First-principles data

In5P2Sb3 (Imm2), uniaxial [010] strain of +1%
functional: DFT (r2SCAN)
lattice constant a: 4.453 Å
lattice constant b: 22.45 Å
lattice constant c: 6.250 Å
density: 5.322 g/cm³
mean distance to the nearest neighbour: 2.653 Å
shortest distance from P to its first shell of neighbours: 2.567 Å

MoSeTe (P-6m2)
functional: rev-vdW-DF2
lattice constant a: 3.422 Å
lattice constant c: 13.59 Å
density: 7.287 g/cm³
mean distance to the nearest neighbour: 2.642 Å

MgZn3S2Se2 (P3m1), at 4 GPa
functional: DFT-PBEsol
lattice constant a: 3.866 Å
lattice constant c: 12.66 Å
density: 4.484 g/cm³
mean distance to the nearest neighbour: 2.327 Å
shortest distance from Mg to its first shell of neighbours: 2.373 Å
longest distance from Mg to its first shell of neighbours: 2.520 Å

CoPtCu (P3m1), (0001)-plane biaxial strain: +4.5%
functional: DFT-PBE
lattice constant a: 2.796 Å
lattice constant c: 6.170 Å
density: 12.62 g/cm³
mean distance to the nearest neighbour: 2.560 Å
shortest distance from Co to its first shell of neighbours: 2.529 Å
longest distance from Co to its first shell of neighbours: 2.796 Å

SnCdO2 (P4mm)
functional: PBE+D3(BJ)
remark: doubtful
lattice constant a: 3.935 Å

SnO (Pmn2_1), under 1 GPa pressure
functional: rVV10
lattice constant a: 3.399 Å
lattice constant b: 5.811 Å
lattice constant c: 3.805 Å
density: 5.953 g/cm³
mean distance to the nearest neighbour: 2.167 Å
shortest distance from Sn to its first shell of neighbours: 2.167 Å
observed: SnO (tetragonal, PbO (red) type, P4/nmm) at ambient pressure: density 6.4 g/cm³ (X-ray)

EuZnAlP2 (P21/m), +1.5% uniaxial strain along [010]
functional: DFT-PBE
lattice constant a: 6.568 Å
lattice constant b: 4.243 Å
lattice constant c: 7.168 Å
density: 5.092 g/cm³
mean distance to the nearest neighbour: 2.528 Å
shortest distance from Zn to its first shell of neighbours: 2.474 Å

KO3Br (R3m), (0001)-plane biaxial strain: -1%
functional: DFT-PBE
lattice constant a: 5.988 Å
lattice constant c: 8.885 Å
density: 3.015 g/cm³
mean distance to the nearest neighbour: 1.928 Å
shortest distance from Br to its first shell of neighbours: 1.691 Å
longest distance from Br to its first shell of neighbours: 1.691 Å
observed: unstrained KO3Br (G0_7 type, R3m): a = 6.02, c = 8.16 Å; unstrained KO3Br (R3m): density 3270 kg/m³ (291 K)

MnSe (Cmc21), -2% uniaxial strain along [010]
functional: DFT-PBEsol
lattice constant a: 4.084 Å
lattice constant b: 6.685 Å
lattice constant c: 6.723 Å
density: 4.845 g/cm³
mean distance to the nearest neighbour: 2.452 Å
shortest distance from Se to its first shell of neighbours: 2.452 Å
observed: unstrained MnSe (Fm-3m): density 5.55 g/cm³ (288 K)

NbPI (P-6m2), under 1 GPa pressure
functional: rev-vdW-DF2
lattice constant a: 3.509 Å
lattice constant c: 12.59 Å
density: 6.202 g/cm³
mean distance to the nearest neighbour: 2.677 Å
shortest distance from I to its first shell of neighbours: 2.836 Å
longest distance from I to its first shell of neighbours: 2.836 Å

FePtPdNi (Cmmm), (001)-plane biaxial strain: +0.75%
functional: DFT-PBE
lattice constant a: 7.555 Å
lattice constant b: 10.90 Å
lattice constant c: 2.684 Å
density: 12.50 g/cm³
mean distance to the nearest neighbour: 2.607 Å
shortest distance from Ni to its first shell of neighbours: 2.562 Å

InGa3O6 (Cm)
functional: DFT-PBE
lattice constant a: 12.55 Å
lattice constant b: 3.164 Å
lattice constant c: 6.147 Å
density: 5.904 g/cm³
mean distance to the nearest neighbour: 1.933 Å
β of the conventional cell: 104.6 °

Al4PAs2Sb (Pmm2)
functional: DFT-PBEsol
lattice constant a: 4.065 Å
lattice constant b: 8.149 Å
lattice constant c: 5.723 Å
density: 3.596 g/cm³
mean distance to the nearest neighbour: 2.444 Å
shortest distance from P to its first shell of neighbours: 2.371 Å

Ba4WMn3O12 (Im-3m)
functional: PBE+U
lattice constant a: 8.114 Å

CsPb2Cl5 (I4/mcm), under 3 GPa pressure
functional: DFT-PBEsol
lattice constant a: 7.857 Å
lattice constant c: 13.48 Å
density: 5.785 g/cm³
mean distance to the nearest neighbour: 2.872 Å
observed: CsPb2Cl5 (I4/mcm) at ambient pressure: a = 8.13, c = 14.767 Å (powder XRD)

NbNiGe2Si2 (C2), at 20 GPa
functional: DFT-PBEsol
lattice constant a: 4.529 Å
lattice constant b: 7.865 Å
lattice constant c: 4.863 Å
density: 7.524 g/cm³
mean distance to the nearest neighbour: 2.541 Å
shortest distance from Ge to its first shell of neighbours: 2.546 Å

PtNi3Al4 (R3)
functional: DFT-PBEsol
lattice constant a: 6.583 Å
lattice constant c: 8.106 Å
density: 7.846 g/cm³
mean distance to the nearest neighbour: 2.423 Å
shortest distance from Ni to its first shell of neighbours: 2.413 Å
longest distance from Ni to its first shell of neighbours: 2.885 Å

Cs2CuV3F12 (C2/m)
functional: PBE+U
lattice constant a: 12.90 Å
lattice constant b: 7.523 Å
lattice constant c: 7.717 Å
β of the conventional cell: 125.0 °

fcc Y
functional: DFT-PBEsol
lattice constant a: 4.972 Å
density: 4.806 g/cm³
mean distance to the nearest neighbour: 3.515 Å
observed: Y (α, P63/mmc): density 4.5 g/cm³ (300 K)

EuTiO3 (I4/mcm)
functional: DFT (LDA)
lattice constant a: 5.368 Å
lattice constant c: 7.779 Å
density: 7.342 g/cm³
mean distance to the nearest neighbour: 2.044 Å
shortest distance from O to its first shell of neighbours: 1.938 Å
longest distance from O to its first shell of neighbours: 1.945 Å
observed: a = 5.512, c = 7.816 Å (tetragonal perovskite, 100 K, synchrotron powder XRD); EuTiO3 (perovskite type, Pm-3m): density 6.952 g/cm³ (X-ray cell volume)

MnReO5 (Pnma)
functional: PBE+U
lattice constant a: 12.00 Å
lattice constant b: 5.519 Å
lattice constant c: 7.021 Å

In3GaTeSe3 (P3m1)
functional: PBE+D3(BJ)
lattice constant a: 4.037 Å
lattice constant c: 16.77 Å
density: 5.462 g/cm³
mean distance to the nearest neighbour: 2.650 Å
shortest distance from Te to its first shell of neighbours: 2.799 Å
longest distance from Te to its first shell of neighbours: 2.799 Å

TaO2F (P4/mmm), +1.5% uniaxial strain along [110]
functional: DFT-PBEsol
lattice constant a: 3.873 Å
lattice constant c: 4.061 Å
density: 6.326 g/cm³
mean distance to the nearest neighbour: 1.960 Å
shortest distance from O to its first shell of neighbours: 1.936 Å
longest distance from O to its first shell of neighbours: 1.936 Å

VHfS2Se2, 2D sheet
functional: DFT-PBEsol
lattice constant a: 3.456 Å
lattice constant b: 6.002 Å
mean distance to the nearest neighbour: 2.446 Å
height between the outermost atoms: 3.100 Å
shortest distance from Hf to its first shell of neighbours: 2.475 Å
longest distance from Hf to its first shell of neighbours: 2.655 Å

NiSO4 (Cmcm)
functional: PBE+U
lattice constant a: 5.200 Å
lattice constant b: 7.956 Å
lattice constant c: 6.448 Å
observed: a = 5.155, b = 7.842, c = 6.338 Å (diffraction, on the paper's own axes)

SnGe3Si2N8 (Pm), -0.8% biaxial strain in the (001) plane
functional: DFT-PBEsol
lattice constant a: 7.880 Å
lattice constant b: 3.053 Å
lattice constant c: 8.086 Å
density: 4.925 g/cm³
mean distance to the nearest neighbour: 1.800 Å
shortest distance from Si to its first shell of neighbours: 1.742 Å

SnGe3Si8 (P3m1), uniaxial [0001] strain of +1%
functional: DFT-PBE
lattice constant a: 3.972 Å
lattice constant c: 19.74 Å
density: 3.455 g/cm³
mean distance to the nearest neighbour: 2.419 Å
shortest distance from Sn to its first shell of neighbours: 2.524 Å
longest distance from Sn to its first shell of neighbours: 2.629 Å

ZnHfP2 (R3m)
functional: DFT-PBE
lattice constant a: 4.059 Å
lattice constant c: 19.35 Å
density: 5.519 g/cm³
mean distance to the nearest neighbour: 2.440 Å
shortest distance from Hf to its first shell of neighbours: 2.435 Å
longest distance from Hf to its first shell of neighbours: 2.537 Å

MgLa2TiO6 (R-3)
functional: DFT-PBEsol
lattice constant a: 5.568 Å
lattice constant c: 13.36 Å
density: 6.195 g/cm³
mean distance to the nearest neighbour: 2.045 Å

Gd2Ru2Ga (Cmce)
functional: PBE+U
lattice constant a: 5.929 Å
lattice constant b: 9.771 Å
lattice constant c: 7.156 Å

Pt2GeSi (P2_1/m), (010)-plane biaxial strain: +1.5%
functional: DFT-PBE
lattice constant a: 5.819 Å
lattice constant b: 3.615 Å
lattice constant c: 6.225 Å
density: 12.45 g/cm³
mean distance to the nearest neighbour: 2.467 Å
shortest distance from Pt to its first shell of neighbours: 2.426 Å

CoNiB2 (Pmn2_1), uniaxial [100] strain of -1%
functional: DFT-PBE
lattice constant a: 2.954 Å
lattice constant b: 5.456 Å
lattice constant c: 3.924 Å
density: 7.311 g/cm³
mean distance to the nearest neighbour: 1.953 Å
shortest distance from Co to its first shell of neighbours: 2.093 Å